Formula; Symmetry; System; Functional; Remark; Theoretical minimum direct energy gap [eV]; observed
NaLiTa2O6; R32; -; HSE06@PBE; -; 4.921; -
BTO (BaTiO3); Pm-3m, no. 221; fixed SrTiO3 cell; HSE06; -; 3.307; unstrained BaTiO3 (Pm-3m): band gap = 3.41 eV (thermal gap from high-temperature equilibrium conductivity (above 600 C), conductivity minimum vs PO2)
GaInTe2; R3m, no. 160; -; PBE; doubtful: the gap is so narrow that the bands may be crossed or inverted; 0.130; -
Cu7AgO4; C2/m, no. 12; -; GW (G₀W₀@PBEsol); -; 1.069; -
MoWS3Se; P3m1, no. 156; -4.5% strain along [0001], no Poisson relaxation; GFN1-xTB (tight binding); doubtful: it relaxed to a cell whose proportions differ from the given one's by over 8%; 0.910; -
PbGe3Se4; Pm, no. 6; (001)-plane biaxial strain: -1.5%; GW (G₀W₀@PBE); -; 1.000; -
Al2Ga2Bi2O9; Pbam, no. 55; -; HSE06@PBE; -; 3.934; -
rock-salt potassium fluoride; -; -; GW (G₀W₀@PBE); -; 9.507; band gap = 10.8 eV
gallium nitride (GaN); -; (11-20)-plane biaxial strain: +3%; PBE; -; 1.415; unstrained GaN (P63mc): band gap = 3.4 eV (bulk)
PtKRbI6; F-43m, no. 216; -; HSE06@PBE; -; 0.974; -
SnSiO4; C2, no. 5; -; r2SCAN; -; 3.670; -
Sn4S7Se; Pm; -; HSE06@PBE; -; 1.660; -
α-germanium telluride; R3m, no. 160; -; PBE; -; 0.748; -
wurtzite zinc sulphide; -; (0001)-plane biaxial strain: -2.4%; GW (G₀W₀@LDA); -; 3.450; unstrained ZnS (2H, P63mc): band gap = 3.91 eV (2 K, gap at Gamma)
AlGa2Sb3; P3m1, no. 156; -; HSE06@PBE; -; 1.064; -
HfZr3Se8; P-3m1; +1.5% biaxial strain in the (0001) plane, other dimensions held; PBE+D3(BJ); -; 0.292; -
ZrSi5N8; R-3m, no. 166; -; PBE0@PBE; -; 3.715; -
cubic antiperovskite Na3OCl; -; -; PBE; -; 2.059; -
Ga2InP3; P3m1; -; LDA; -; 0.881; -
hafnium titanate (HfTiO4); I-4m2, no. 119; [110]–[001] shear strain: +1.5%; HSEsol; doubtful: the cells may differ in a second way, such as a distortion that only some of them made, so their differences needn't come from the stated change; 4.318; -
KLaC2O6; Cm; -; AM05; -; 4.069; -
Mg3SeTe2; P3m1, no. 156; -; HSE06; -; 2.868; -
AlInScYO6; R3, no. 146; uniaxial strain ε = +3% along [1-100]; HSE06; -; 5.297; -
Mg3ZnO4; Cmmm; -; revPBE+U; -; 3.748; -
Cu2GaAlTe4; I-4; -; PBE0; -; 2.260; Cu2GaAlTe4 (alloy, I-42d): band gap = 1.45 eV (nanostructure)
cubic double perovskite BiNaCs2I6; -; (111)-plane biaxial strain: +1.5%, cell clamped out of plane; HSE06@PBE; -; 3.186; -
B2PN; -; atomically thin sheet, both in-plane lattice constants changed by +3%; AM05; -; 2.042; -
Al2SeS; P-6m2, no. 187; -; PBEsol+D3(BJ); -; 2.209; -
Bi5Sb3Se12; Pm, no. 6; -; PBE; -; 0.915; -
Ge6SSe2Te3; C2/m; at 1.5 GPa; PBEsol; -; 0.159; -
SnSi4C5; R3m, no. 160; [1-100]–[0001] shear strain: +1.5%; PBE; -; 2.584; -
Ta2YLuO8; C2, no. 5; fixed ScYTa2O8 cell; PBE; -; 4.237; -